Calculated properties

Within LDA, Pd₃Si (Pm-3m, cubic) is found to have an elastic constant C44 of 98.69 GPa, a Poisson's ratio (Hill average) of 0.344, a longitudinal speed of sound in a polycrystal of 5.579 km/s, a transverse speed of sound in a polycrystal of 2.719 km/s and an elastic Debye temperature of 381.1 K.
Within PET-OMat-S (machine-learned potential), Sm₂ZnAl (P4/mmm, tetragonal) is found to have an elastic constant C44 of 45.27 GPa, a Poisson's ratio (Hill average) of 0.291, a longitudinal speed of sound in a polycrystal of 3.684 km/s, a transverse speed of sound in a polycrystal of 2.002 km/s and an elastic Debye temperature of 228.8 K.
La₂CuGaSb (P4/mmm, tetragonal) was studied in MACE-MPA-0 (machine-learned potential), where its elastic constant C44 equals 9.01 GPa, its Poisson's ratio (Hill average) equals 0.374, its longitudinal speed of sound in a polycrystal equals 3.218 km/s, its transverse speed of sound in a polycrystal equals 1.444 km/s and its elastic Debye temperature equals 159.3 K.
Ti₂CuAl (P4/mmm, tetragonal) was studied in EAM (force field) (remark: doubtful: it relaxed to a cell whose proportions differ from the given one's by over 8%), where its elastic constant C44 equals 58.33 GPa, its Poisson's ratio (Hill average) equals 0.340, its longitudinal speed of sound in a polycrystal equals 5.616 km/s, its transverse speed of sound in a polycrystal equals 2.765 km/s and its elastic Debye temperature equals 366.3 K.
Within SevenNet-0 (machine-learned potential), HfCu₂Si₂ (I4/mmm, tetragonal) is found to have an elastic constant C44 of 36.70 GPa, a Poisson's ratio (Hill average) of 0.384, a longitudinal speed of sound in a polycrystal of 4.676 km/s, a transverse speed of sound in a polycrystal of 2.031 km/s and an elastic Debye temperature of 281.8 K.
Within PET-MAD-S 1.6 (machine-learned potential), Ta₃W₂Ti (P3m1, trigonal) is found to have an elastic constant C44 of 43.70 GPa, a Poisson's ratio (Hill average) of 0.368, a longitudinal speed of sound in a polycrystal of 3.825 km/s, a transverse speed of sound in a polycrystal of 1.749 km/s and an elastic Debye temperature of 228.2 K.
Within PET-MAD-S 1.6 (machine-learned potential), PtCu₂Al₂ (P3m1, trigonal) is found to have an elastic constant C44 of 41.88 GPa, a Poisson's ratio (Hill average) of 0.321, a longitudinal speed of sound in a polycrystal of 4.824 km/s, a transverse speed of sound in a polycrystal of 2.478 km/s and an elastic Debye temperature of 337.4 K.
ZrTe (zirconium monotelluride) (P4/nmm, tetragonal) was studied in PBEsol, where its elastic constant C44 equals 31.60 GPa, its Poisson's ratio (Hill average) equals 0.222, its longitudinal speed of sound in a polycrystal equals 3.959 km/s, its transverse speed of sound in a polycrystal equals 2.367 km/s and its elastic Debye temperature equals 270.9 K.
Within PET-OMat-S (machine-learned potential), Zr₂Au₄ZnAl (P-3m1, trigonal) is found to have an elastic constant C44 of 44.86 GPa, a Poisson's ratio (Hill average) of 0.351, a longitudinal speed of sound in a polycrystal of 3.968 km/s, a transverse speed of sound in a polycrystal of 1.899 km/s and an elastic Debye temperature of 239.3 K.
ScAuTe₂ (R-3m, rhombohedral) was studied in PBEsol, where its elastic constant C44 equals 3.18 GPa and its Poisson's ratio (Hill average) equals 0.394.
In the lab, BaIr2As2 (I4/mmm) shows a Debye temperature of 202 K (polycrystal, calorimetric, T³ term of the heat capacity). BaIr₂As₂ (I4/mmm, tetragonal) was studied in PET-MAD-S 1.6 (machine-learned potential), where its elastic constant C44 equals 30.32 GPa, its Poisson's ratio (Hill average) equals 0.282, its longitudinal speed of sound in a polycrystal equals 3.750 km/s, its transverse speed of sound in a polycrystal equals 2.066 km/s and its elastic Debye temperature equals 246.9 K.
Within PET-MAD-S 1.6 (machine-learned potential), LiY₂Ag (P4/mmm, tetragonal) is found to have an elastic constant C44 of 25.47 GPa, a Poisson's ratio (Hill average) of 0.285, a longitudinal speed of sound in a polycrystal of 3.807 km/s, a transverse speed of sound in a polycrystal of 2.087 km/s and an elastic Debye temperature of 238.3 K.
BaCaBiF (P4/nmm) was studied in PET-MAD-S 1.6 (machine-learned potential), where its elastic constant C44 equals 19.59 GPa, its Poisson's ratio (Hill average) equals 0.262, its longitudinal speed of sound in a polycrystal equals 3.228 km/s, its transverse speed of sound in a polycrystal equals 1.833 km/s and its elastic Debye temperature equals 194.3 K.
Within PET-MAD-S 1.6 (machine-learned potential), CaMg₂P₂ (P-3m1, trigonal) is found to have an elastic constant C44 of 48.54 GPa, a highest zone-centre vibration of the computed cell of 330.9 cm⁻¹, a Poisson's ratio (Hill average) of 0.180, a longitudinal speed of sound in a polycrystal of 7.107 km/s, a transverse speed of sound in a polycrystal of 4.441 km/s and an elastic Debye temperature of 523.6 K.
In₃P₂Sb (P-4m2, tetragonal) was studied in PET-MAD-S 1.6+D3(BJ) (machine-learned potential), where its elastic constant C44 equals 35.31 GPa, its Poisson's ratio (Hill average) equals 0.305, its Vickers hardness (empirical estimate) equals 3.978 GPa, its longitudinal speed of sound in a polycrystal equals 4.249 km/s, its transverse speed of sound in a polycrystal equals 2.251 km/s and its elastic Debye temperature equals 246.3 K.
Y₂SbTe (P4/mmm, tetragonal) was studied in PET-OMAD-S (machine-learned potential), where its elastic constant C44 equals 15.48 GPa, its Poisson's ratio (Hill average) equals 0.291, its longitudinal speed of sound in a polycrystal equals 4.088 km/s, its transverse speed of sound in a polycrystal equals 2.218 km/s and its elastic Debye temperature equals 242.2 K.